First-principles data

formula & space group & method & average volume per atom [Å³/atom] & measured \\
\hline
monoclinic Ba7Se2Cl10 & C2/m & DFT-PBE & 36.5 & - \\
orthorhombic AgBiSe2 & Pnma & r²SCAN+D4 & 27.7 & AgBiSe2 (R-3m): volume 24.77 Å³/atom (diffraction) \\
YZrAsSe & R3m & DFT-r2SCAN & 22.4 & - \\
tetragonal ZnMnF4 & I41md & r²SCAN+U & 12.3 & - \\
hexagonal LiYbAs & P-62m & DFT-r2SCAN & 20.1 & - \\
triclinic Lu10O11(SeO3)4 & P1 & DFT-HSE06 & 14.4 & - \\
LiMn2P & F-43m & DFT-r2SCAN & 11.5 & - \\
Y4CI5 & C2/m & r²SCAN+D4 & 30.8 & - \\
monoclinic PbSn2IF5 & Cm & r²SCAN+rVV10 & 19.4 & - \\
rhombohedral NaNbF6 & R-3 & DFT-r2SCAN & 16.6 & - \\
hexagonal CaGdBi & P63/mmc & DFT-PBE & 30.4 & - \\
RbOH·2H2O & P4mm & r²SCAN+D3 & 9.6 & - \\